Computed values

Compound & Symmetry & Case & Theory & Remark & Volume [Å³ per atom] & experiment \\
\hline
hexagonal SnCuLa$_3$S$_7$ & P6$_3$, no. 173 & - & r2SCAN & - & 23.7 & - \\
stannite-type MnCu$_2$GeSe$_4$ & - & - & PET-OMat-S (machine-learned potential) & - & 22.8 & - \\
cubic V$_2$U & Fd$\bar{3}$m, no. 227 & ε_[001] = +4.5%, uniaxial & N12 & - & 16.1 & - \\
triclinic InSeCl$_7$ & P1, no. 1 & pressurized to 2 GPa & MACE-MPA-0+D3(BJ) (machine-learned potential) & - & 25.7 & - \\
lacunar spinel GaV$_4$S$_8$ & F$\bar{4}$3m, no. 216 & under biaxial strain of +0.75% in the (001) plane & PBEsol & - & 16.7 & unstrained GaV4S8 (F-43m): volume = 17.34 Å³/atom (diffraction) \\
monoclinic Sc$_6$BC & P2/m, no. 10 & under biaxial strain of +1.6% in the (001) plane & r2SCAN & - & 21.2 & - \\
monoclinic Pb$_4$SSe$_2$Te & C2/m, no. 12 & under biaxial strain of -1.5% in the (001) plane & GFN1-xTB (tight binding) & - & 25.7 & - \\
tetragonal Zn$_3$Cr & I4/mmm, no. 139 & alternating spin-up and spin-down (001) planes & r2SCAN & - & 14.4 & - \\
Nb5V2 & R-3m & - & PBEsol & - & 16.2 & - \\
CsK2AsO4 & I-42m & +1% uniaxial strain along [110] & MACE-MPA-0 (machine-learned potential) & - & 21.4 & - \\
monoclinic RbSeO$_2$F & P2$_1$/m, no. 11 & under biaxial strain of +0.8% in the (001) plane & HSE06 & - & 21.6 & - \\
tetragonal InAg$_2$SbSe$_4$ & I$\bar{4}$m2, no. 119 & under biaxial strain of +1% in the (001) plane & r2SCAN & - & 23.3 & - \\
NpAu2Sn2 & I4/mmm & - & PBEsol & not the ground state & 22.9 & - \\
tetragonal SnHfSr$_3$O$_7$ & I4mm, no. 107 & - & PBEsol & - & 14.3 & - \\
tetragonal ZnAu$_2$LaSb & P4/nmm, no. 129 & - & r2SCAN & - & 22.7 & - \\
tetragonal Cd$_5$OTe$_4$ & I$\bar{4}$m2, no. 119 & pressurized to 1 GPa & PBEsol & - & 28.8 & - \\